r2SCAN+SOC gives tetragonal MoNi8V in P4/m (under uniaxial strain of +0.8% in the [100] direction) a computed band gap of 0.00 eV.

MACE-MPA-0 (machine-learned potential) gives tetragonal Al5CuRu4 in P4/mmm (remark: without LO-TO splitting) a highest zone-center phonon frequency of 326 cm⁻¹.

DFT (PBEsol) predicts that orthorhombic AlMoNb2 in Immm has a density of states within about 0.2 eV of the Fermi level of 0.837 states/eV per atom and a mean Fermi velocity of 3.057 10⁵ m/s.

DFT (PBEsol) gives tetragonal AsGaNi5 in P4/mmm (using the Ni5MgAs cell parameters) a density of states within about 0.2 eV of the Fermi level of 0.258 states/eV per atom.

MACE-MPA-0 (machine-learned potential) gives orthorhombic BiMgPb2Sb in Cmc21 a formation energy of -0.06 eV per atom.

DFT (PBEsol) predicts that tetragonal Ti4W5 in I4/mmm has a volume of 15.8 Å³ per atom.

DFT (PBEsol) gives cubic AuInPdZr in F-43m (+2% equibiaxial strain in (111), other strain components zero) a computed band gap of 0.00 eV.

DFT (PBEsol) predicts that cubic Co4FeHf in F-43m has a net magnetic moment of 1.25 μB per atom.

DFT (r2SCAN) predicts that FePd4In5 in P4/mmm (remark: doubtful: it includes the strain energy of another functional's geometry) has a formation energy of -0.37 eV per atom.

As measured, ZrSi2 (Cmcm) has a = 3.698, b = 14.761, c = 3.665 Å (X-ray powder diffraction, on the paper's own axes). As measured, ZrSi2 (Cmcm) at ambient pressure has a density of 4.9 g/cm³ (theoretical density). DFT (r2SCAN) predicts that C49 zirconium disilicide (pressurized to 5 GPa) has a lattice constant a of 3.651 Å, a lattice constant b of 14.60 Å, a lattice constant c of 3.634 Å, a density of 5.053 g/cm³, a mean distance to the nearest neighbour of 2.547 Å and a shortest distance from Zr to its first shell of neighbours of 2.689 Å.

PET-OMat-S (machine-learned potential) gives cubic Au7Ge in Fm-3m a shear modulus (Hill average) of 1.65 GPa, a Young's modulus (Hill average) of 4.93 GPa, an elastic constant C11 of 109.7 GPa, an elastic constant C12 of 106.2 GPa, an elastic constant C44 of 1.60 GPa and a Poisson's ratio (Hill average) of 0.492.

r2SCAN+D3(BJ) predicts that TaPtSSe3 in P3m1 has a formation energy of -0.72 eV per atom.

hybrid DFT (HSE06) predicts that tetragonal Cd4Fe3Ru in P4/mmm (remark: doubtful: the cell isn't fully relaxed) has a computed band gap of 0.00 eV.

MACE-MPA-0 (machine-learned potential) gives orthorhombic Ag2Mn in Pnma a bulk modulus of 90 GPa.

SevenNet-l3i5 (machine-learned potential) predicts that rhombohedral Cd4SeTe4Zn in R3m (remark: without LO-TO splitting) has a highest zone-center phonon frequency of 170 cm⁻¹.

vdW-DF-C09 predicts that monoclinic Cs2I6RbTl3 in C2/m has a mean electron effective mass of 0.42 electron masses.

Experiment gives unstrained VTe2 (C2/m) a volume of 24.47 Å³/atom (diffraction). rev-vdW-DF2 predicts that hexagonal vanadium(IV) telluride (VTe2) in P63mc (+2.25% (0001) biaxial strain) has a volume of 25.5 Å³ per atom.

Measurements on Nb3S6Sn (P6322) find a = 5.778, c = 14.394 Å (single crystal, single-crystal X-ray diffraction). Measurements on Nb3S6Sn (hexagonal, Sn-intercalated NbS2) find a density of 4.707 g/cm³ (calculated from X-ray cell). DFT (r2SCAN) predicts that hexagonal Nb3S6Sn in P6322 has a lattice constant a of 5.826 Å, a lattice constant c of 14.47 Å, a density of 4.605 g/cm³ and a mean distance to the nearest neighbour of 2.513 Å.

DFT (PBEsol) predicts that tetragonal Cd3GaIn4Zr8 in I4/mmm (under uniaxial strain of -0.5% in the [001] direction) has a computed band gap of 0.00 eV.

DFT (r2SCAN) predicts that trigonal Cd4Mg4S7Se in P3m1 (using the Mg4Zn4S7Se cell parameters) has a mean electron effective mass of 0.24 electron masses.

DFT (PBEsol) gives tetragonal Al2HgNi3 in P4/mmm (using the Ni3ZnAl2 cell parameters) a density of states within about 0.2 eV of the Fermi level of 0.425 states/eV per atom.

DFT (PBEsol) gives LaIr2Ga2 in P4/nmm a formation energy of -0.71 eV per atom.

DFT (PBEsol) predicts that hexagonal LaPd in P63/mmc has a computed band gap of 0.00 eV.

r2SCAN+rVV10 gives monoclinic silicon tetrahydride (SiH4) in C2/c (pressurized to 2 GPa) a computed smallest direct gap of 6.225 eV.